Computed values

chalcopyrite CuInSe2, external pressure of 2 GPa by HSE06 -> computed smallest direct gap 0.832 eV [experiment: CuInSe2 (chalcopyrite, I-42d) at ambient pressure: band gap 1.02 eV]
InAlS3 (Cc) by HSE06 -> computed band gap 2.83 eV
Sn2PbSi (I-42d), -2% [110] uniaxial strain by MACE-MPA-0 (machine-learned potential) -> lowest optical phonon at the zone centre (negative if imaginary) 21.39 cm⁻¹
CsScSe2 (R-3m) by PBEsol -> mean electron mass 0.50 electron masses
CsMgI3 (P63/mmc) by B3LYP -> computed smallest direct gap 4.833 eV [experiment: band gap 4.8 eV (CsNiCl3 type, approximate value)]
Nb2Mo3 (C2/m) by r2SCAN -> density of states within about 0.2 eV of the Fermi level 0.541 states/eV per atom
In5PAs2Sb2 (C2/m) by PBEsol -> elastic Debye temperature 197.4 K
TlIn4I5 (Immm) by PBEsol -> computed band gap 0.94 eV
SnSiGe2 (P-4m2) by r2SCAN -> volume 24.7 Å³ per atom
BaCaTe2 (P4/mmm) by HISS -> computed band gap 2.58 eV
TiTe2 (P63/mmc) by HSEsol -> computed band gap 0.00 eV [experiment: TiTe2 (P-3m1): band gap 0 eV (metallic, no gap)]
CaAl2SiGeO8 (P3) by DSH -> computed band gap 8.65 eV